Computed values

- Al3CuNi2 [Pm], +1.5% biaxial strain in the (100) plane: PBEsol longest Cu–neighbour distance in the first coordination sphere 2.831 angstrom, strain along the (100) plane normal -1.843 %
- PtTiSe2Te2 [P3m1], +1.5% biaxial strain in the (0001) plane: r²SCAN theoretical band gap 0.0 eV
- SnBaO2 [P4mm]: HSEsol theoretical minimum direct band gap 1.965 eV
- dhcp Al [P63/mmc]: PBE theoretical density 2.717 g/cc, average distance from each atom to its closest neighbor 2.838 angstrom, lattice parameter a 2.838 angstrom, lattice parameter c 9.457 angstrom, smallest separation between any aluminum atom and another atom 2.838 angstrom [experimental value: Al (Fm-3m): density 2.7 g/cm³ (cast)]
- PbInAsI2 [P-6m2]: r2SCAN+rVV10 heat of formation -0.5 eV atom⁻¹
- Ni2PtHfSi4 [Pm]: SevenNet-l3i5 (machine-learned potential) (remark: doubtful: it relaxed to a cell whose proportions differ from the given one's by over 8%; without LO-TO splitting) highest Γ-point phonon frequency 442 1/cm
- ScLiNa2F6 [Fm-3m]: r²SCAN V/N 12 A^3/atom
- fcc Cu: MACE-MPA-0 (machine-learned potential) V/N 12 A^3/atom [experimental value: volume 11.81 Å³/atom (diffraction)]
- Pb2SeS [P4/mmm]: PBE V/N 29 A^3/atom
- ZnMgSe2 [P4/mmm]: PBE (remark: doubtful) DOS within ~0.2 eV of E_F 0.139 states/eV per atom
- W3NbC2N2 [Pmm2]: PBEsol lattice parameter a 2.904 angstrom, length of lattice vector b 5.654 angstrom, lattice parameter c 5.022 angstrom, theoretical density 14.03 g/cc, average distance from each atom to its closest neighbor 2.179 angstrom
- SnGaMo3Zr3 [R3]: LDA DOS within ~0.2 eV of E_F 1.111 states/eV per atom
- RuRe [P3m1], +1.5% biaxial strain in the (0001) plane: WC DOS within ~0.2 eV of E_F 0.759 states/eV per atom
- AlGaN2 [C2/m]: r²SCAN V/N 10 A^3/atom
- HgSnSe2 [Cm], +0.5% biaxial strain in the (001) plane: PBE+D3(BJ) lattice parameter a 11.80 angstrom, length of lattice vector b 4.138 angstrom, lattice parameter c 4.583 angstrom, theoretical density 7.547 g/cc, average distance from each atom to its closest neighbor 2.669 angstrom, shortest center-to-vertex distance in the Sn coordination polyhedron 2.627 angstrom
- Bi5SbSe3Te3 [P3m1]: LDA heat of formation -0.3 eV atom⁻¹
- NiPtCo6Fe6 [P4mm]: r²SCAN DOS within ~0.4 eV of E_F 0.545 states/eV per atom, degree of spin polarisation around E_F -51.60 %, maximum local spin moment 3.118 μB
- SnSiO4 [Cmmm], +6.75% shear strain between [100] and [010]: PET-OMat-S (machine-learned potential) strain energy E_s 9.949 meV atom⁻¹, shear stress σ_s 4.597 GPa
- WGdO4Br [P-1]: PBE+U theoretical E_CBM − E_VBM over the mesh k-points only (may exceed the true E_g, taken as 0 if below 0.1 eV) 2.82 eV
- Sn2GeSi5 [P3m1]: SevenNet-l3i5 (machine-learned potential) bulk modulus B_0 58 GPa
- W2MoO9 [Cmmm], +2.4% biaxial strain in the (001) plane: PBE longest O–neighbour distance in the first coordination sphere 1.957 angstrom, strain along the (001) plane normal -0.278 %
- NbTa4N5 [Amm2], -3% biaxial strain in the (001) plane, other dimensions held: PBE (remark: doubtful) DOS within ~0.2 eV of E_F 0.051 states/eV per atom
- Al3PAsSb [P3m1]: PBEsol bulk modulus B_0 68 GPa
- Ti4TaC5 [R-3m], -1.5% biaxial strain in the (0001) plane: PBEsol theoretical band gap 0.0 eV
- vacancy-ordered double perovskite SnRb2Br6, -2.25% biaxial strain in the (001) plane, other dimensions held: r²SCAN strain energy E_s 3.910 meV atom⁻¹, mean in-plane stress (negative in compression) -0.811 GPa
- ZnNiLa2Se6 [R-3]: PET-OMAD-S (machine-learned potential) isotropic shear modulus μ (Hill approximation) 18.11 GPa, E_Hill 49.84 GPa, elastic constant C11 108.6 GPa, elastic constant C12 64.48 GPa, elastic constant C13 52.02 GPa, elastic constant C33 72.46 GPa
- In2PAs [I-42d], +2.4% biaxial strain in the (100) plane: PBEsol strain energy E_s 7.160 meV atom⁻¹, mean in-plane stress (negative in compression) 1.765 GPa
- Ti2GeO6 [C222]: r²SCAN theoretical density 2.592 g/cc, average distance from each atom to its closest neighbor 1.770 angstrom, lattice parameter a 5.668 angstrom, length of lattice vector b 9.681 angstrom, lattice parameter c 6.174 angstrom, average Ti-site bond length (4 nearest neighbors) 1.808 angstrom
- V2CGe [P63/mmc], on the lattice of Cr2CGe: PBEsol DOS within ~0.2 eV of E_F 0.621 states/eV per atom
- Al3Ag [Cmmm]: SevenNet-l3i5 (machine-learned potential) heat of formation 0.0 eV atom⁻¹
- PdPt2Fe6Mn [P4mm], +1% uniaxial strain along [001]: SevenNet-l3i5 (machine-learned potential) (remark: doubtful: it relaxed to a cell whose proportions differ from the given one's by over 8%) V/N 13 A^3/atom
- Ba2SnZrO6 [P4/mmm]: SevenNet-l3i5 (machine-learned potential) heat of formation -2.7 eV atom⁻¹